We ran GGA-PBEsol on Cu2ZnSnS4 in I-42m (+0.75% biaxial strain in the (110) plane) and found that its ΔE vs. the undeformed cell is 0.833 meV/atom and its half-trace of the in-plane stress tensor (compression negative) is 1.013 GPa.
We ran MACE-MPA-0 (machine-learned potential) on YIn2GaSb4 in #25 and found that its formation energy from the elements is -0.19 eV/atom.
We ran GGA-PBEsol on vacancy-ordered double perovskite Rb2SnCl6 in Fm-3m and found that its formation energy from the elements is -1.56 eV/atom. Experimentally, it has a formation enthalpy of -1529 kJ/mol (powder, 298 K, solution calorimetry).
When ordered VTa0.5Nb0.5O4 in #21 is calculated with SevenNet-0 (machine-learned potential), the GH is 41.17 GPa, the Hill-averaged Young's modulus is 113.2 GPa, the VRH Poisson's ratio is 0.375, the polycrystalline longitudinal sound velocity is 6.170 km/s, the transverse sound velocity vt of the polycrystalline aggregate is 2.760 km/s and the Debye temperature from elastic constants is 395.3 K.
We ran PET-OMat-S (machine-learned potential) on Pb3SnS4 in P4/mmm (+1.6% biaxial strain in the (110) plane) and found that its mean atomic volume is 27.3 Å3/atom.
We ran GGA-PBE on YLuO3 in #156 and found that its reciprocal of the direction-averaged inverse hole effective mass is 0.885 m0.
When ZrSi3C2Ge2 in Pm is calculated with PET-OMat-S (machine-learned potential), the GH is 62.98 GPa and the Hill-averaged Young's modulus is 159.7 GPa.
We ran r²SCAN on ordered Si2.5Ge0.5C2 in #44 ((001) in-plane biaxial strain of -0.75%) and found that its d_max from Ge to its first coordination shell is 2.283 Å and its perpendicular strain ε⊥ along the (001) normal is 0.570 %.
We ran PET-OMat-S (machine-learned potential) on Fe6CuSn4 in #166 (remark: without LO-TO splitting) and found that its highest optical phonon frequency at Γ is 246 cm⁻¹.
We ran r²SCAN on Mn2Nb2VO8 in #15 and found that its maximum atom-resolved spin moment is 4.470 Bohr magnetons.
When hexagonal yttrium monoaluminate in #194 is calculated with PET-OMat-S (machine-learned potential), the mean atomic volume is 12.0 Å3/atom. Experiment gives YAlO3 (P63/mmc) a volume of 12.34 Å³/atom (diffraction).
We ran PET-OMAD-S (machine-learned potential) on Zr3CN in #161 and found that its mean atomic volume is 14.5 Å3/atom.
When monoclinic silver orthovanadate ((001) in-plane biaxial strain of -0.75%) is calculated with HSE06, the calculated minimum direct band gap is 2.470 eV.
We ran PBE+U on cubic strontium titanium trioxide in #221 (with the lattice vectors of BaTiO3) and found that its calculated VBM–CBM gap is 2.05 eV. Measurements on unstrained SrTiO3 (perovskite, Pm-3m) find a band gap of 3.3 eV.
When In6N2As3Sb in P3m1 is calculated with PBEsol+D3, the mean atomic volume is 24.5 Å3/atom.
We ran PET-MAD-S 1.6 (machine-learned potential) on ordered In0.75Ga0.25N in #156 and found that its total energy with respect to the P2/m structure is -250.6 meV/atom.
When Ta2CN in #187 (under uniaxial strain of -1.2% in the [0001] direction) is calculated with GGA-PBE, the avg. transverse strain εT is 0.196 %.
We ran GGA-PBE on cubic barium metastannate (uniaxial [001] strain of -1.5%, laterally clamped) and found that its nearest-neighbor distance averaged over all atoms is 2.249 Å, its smallest first-neighbour distance of tin is 2.061 Å and its d_max from Sn to its first coordination shell is 2.092 Å.
We ran LDA on ordered Sn0.25Si0.75O2 in #5 (under uniaxial strain of +0.5% in the [001] direction) and found that its calculated VBM–CBM gap is 3.49 eV.
When ordered RbTa0.5Nb0.5O3 in #25 is calculated with GGA-PBE, the conduction-band effective mass is 0.55 m0.
When YScGaN3 in #156 is calculated with mBJ, the calculated minimum direct band gap is 2.625 eV.
We ran CHGNet 0.3.0 (machine-learned potential) on Zr3Mn8Si in P3m1 (-2.4% uniaxial strain along [0001]) and found that its ΔE vs. the undeformed cell is 3.106 meV/atom and its uniaxial normal stress (compression negative) is -3.206 GPa.
When Y3NiAlS7 in P63 (+1% biaxial strain in the (0001) plane) is calculated with GGA-PBE, the half-trace of the in-plane stress tensor (compression negative) is 0.982 GPa.
We ran GGA-PBE on Pb2MnHgO4 in #123 (P = 2.5 GPa) and found that its magnetic moment is 0.00 Bohr magnetons per atom.